Simulation summary

Mn2CoSi (space group No. 216), at the lattice parameters of Mn2RuSi by DFT-PBEsol (remark: doubtful; without LO-TO splitting) => highest Γ-point phonon frequency 272 cm^-1
Rb2LiRhBr6 (space group P-3m1), +2% uniaxial strain along [11-20] by DFT-r2SCAN (remark: without LO-TO splitting) => highest Γ-point phonon frequency 287 cm^-1
AlAsGeSe (space group No. 156), at the lattice parameters of AlAsSiSe by MACE-MPA-0+D3(BJ) (machine-learned potential) (remark: without LO-TO splitting) => highest Γ-point phonon frequency 390 cm^-1
Ti6AgGe (space group No. 187) by HISS => calculated E_gap 0.00 eV
TaCo2B2 (space group I4/mmm), -2.25% biaxial strain in the (110) plane, other dimensions held by SevenNet-l3i5 (machine-learned potential) => strain energy 22.13 meV atom⁻¹, average in-plane normal stress (+ tensile, − compressive) -17.07 GPa
Ti4GeC2Sb (space group No. 187) by DFT-r2SCAN => mean atomic volume 14.1 A^3/atom
NiSc (space group No. 221) by DFT (LDA) => mean atomic volume 14.6 A^3/atom; vs expt.: volume = 15.94 Å³/atom (diffraction)
LiAuS (space group No. 67) by DFT-HSE06 => calculated E_gap 2.12 eV
Sc5Co4Cu (space group No. 123) by DFT-r2SCAN => crystallographic density Dx 5.686 g/cm3, c lattice constant 16.07 Å, average Cu-site bond length (8 nearest neighbors) 2.814 Å
LiBaAlSb2 (space group I-4m2) by MACE-MPA-0 (machine-learned potential) => G_Hill 15.45 GPa, modulus of elasticity (Hill average) 40.08 GPa, single-crystal elastic constant C11 60.82 GPa, single-crystal elastic constant C12 20.97 GPa, single-crystal elastic constant C13 21.68 GPa, single-crystal elastic constant C33 47.93 GPa
Sc3AuIn2Al3 (space group P-62m) by PET-OMAD-S (machine-learned potential) => K0 86 GPa
SrRuO3 (space group I4/mcm), -2% uniaxial strain along [001] by DFT-PBEsol (remark: doubtful) => lowest zone-center optical phonon frequency (negative if imaginary) -66.73 cm^-1
Sr2WCO6 (space group P-1) by vdW-DF-cx (remark: doubtful) => average electron effective mass 0.36 m0
SrMg2In2 (space group No. 139) by DFT-r2SCAN => DOS within ~0.2 eV of EF 0.422 states/eV per atom
RhSn (space group No. 194) by DFT (LDA) => DOS within ~0.2 eV of EF 0.367 states/eV per atom, average vF 7.787 10⁵ m/s
IrRh2Pt (space group No. 119) by DFT-HSE06 => DOS within ~0.2 eV of EF 0.936 states/eV per atom, average vF 5.343 10⁵ m/s